DFT-r2SCAN run on HfTiSn2S8 (space group C2/m) finished: volume = 22.7 A^3/atom
DFT-PBE run on YScTaNbO8 (space group C2) finished: mean nearest-neighbour (NN) distance of yttrium for a coordination number of 8 = 2.351 angstrom, mean nearest-neighbour (NN) distance of scandium for a coordination number of 8 = 2.289 angstrom
r2SCAN+rVV10 run on Al10MoNb (space group R-3) finished: near-Fermi-level density of states (DOS, window half-width ≈ 0.4 eV) = 0.208 states/eV per atom
MACE-MPA-0 (machine-learned potential) run on Ni4Pd(10-11) surface (space group R-3m), 8.9 Å thick finished: E_surf = 2.23 J m-2
DFT-PBEsol run on rock-salt lanthanum monoantimonide, Ca at the La position (Ca(La)), 1 in every 16 substituted finished: substitution energy = 1.07 eV
DFT-r2SCAN run on HfO4V (space group P21) finished: highest spin magnetic moment among all atomic sites = 0.830 μ_B
DFT-PBE run on spinel tin(IV) nitride, Bi at the Sn position (Bi(Sn)) (4-fold site), 1 in every 12 substituted (remark: doubtful) finished: total magnetic moment per cell = 0.167 μ_B, highest spin magnetic moment among all atomic sites = 0.028 μ_B
PW91 run on AsCa4SbSe (space group P3m1) finished: effective mass of electrons = 0.82 mₑ
r2SCAN+rVV10 run on potassium aluminum tetrafluoride (KAlF4) (space group I-4m2) finished: volume = 14.8 A^3/atom; vs expt.: KAlF4 (P4/mbm): volume 13.04 Å³/atom (diffraction)
PET-OMat-S (machine-learned potential) run on HgPd6Zn (space group P-6m2), neutral Pd-site vacancy (V(Pd)) (site 1 of 2), 24-atom supercell, referenced to the pure elements finished: defect formation energy = 0.90 eV
rigid-ion Morse (force field) run on BaO6SrZr2 (space group P4/mmm) finished: volume = 14.6 A^3/atom
DFT-PBEsol run on potassium aluminium molybdate (KAlMo2O8) (space group P-3m1) finished: theoretical smallest direct gap = 3.633 eV
DFT-PBEsol run on BaCaS2(11-20) surface (space group R-3m), 8.5 Å thick finished: VBM depth below vacuum = 4.16 eV
DFT-PBE run on Ge3Si(11-20) surface (space group P3m1), 7.9 Å film with H-terminated surfaces (remark: doubtful: it includes the strain energy of another functional's geometry) finished: surface formation energy with respect to the bulk and H2 molecules = 0.296 J m-2
HSE06@PBE run on GeN2OSi(010) surface (space group Cc), 5.7 Å thick finished: theoretical smallest direct gap = 3.330 eV
r2SCAN+rVV10 run on S3Se4TeW4 (space group Pm) finished: mass density = 8.590 g/cc, nearest-neighbor distance averaged over all atoms = 2.475 angstrom, lattice constant a = 5.673 angstrom, lattice parameter b = 3.284 angstrom, c-axis length = 13.23 angstrom, angle between the a and c axes of the conventional cell = 90.92 degrees
DFT-PBE run on Zn2SSe (space group P3m1), neutral Cu interstitial, under +1% of biaxial strain in the (0001) plane, 36-atom cell, from the pure elements (remark: doubtful) finished: defect formation energy = 2.48 eV
DFT-PBEsol run on ThCr2Si2-type As2CeNi2(100) surface, 8.0 Å thick finished: total magnetic moment per atom = 0.13 μB/atom
PET-OMAD-S (machine-learned potential) run on AlGa2InSb4 (space group Pmm2), neutral Sb-site vacancy (V(Sb)) (next to 2 Ga and 2 In), -1.6% equibiaxial strain parallel to (001) ({001} of the underlying tetragonal lattice), 32-atom simulation cell, pure elements as reservoirs finished: defect formation energy = 2.15 eV
DFT-PBEsol run on CaLi2, thin (10-10)-oriented layer, thickness ≈ 11 Å, Ba substituted for the outermost Ca finished: near-Fermi-level density of states (DOS, window half-width ≈ 0.2 eV) = 0.838 states/eV per atom
DFT-PBE run on Mo2C (space group Pbcn), (010) surface, 6.1 Å film finished: near-Fermi-level density of states (DOS, window half-width ≈ 0.2 eV) = 0.790 states/eV per atom
PBE+D3(BJ) run on SnGeS2Se2 (space group Pm), sheet, 2 layers finished: theoretical band gap E_g = 0.22 eV
DFT-r2SCAN run on LuO3Y (space group C2/m) finished: volume = 13.1 A^3/atom
DFT (LDA) run on GaAlPAs (space group P3m1), (11-20) surface, 7.9 Å film (remark: doubtful: it includes the strain energy of another functional's geometry) finished: E_surf = 0.83 J m-2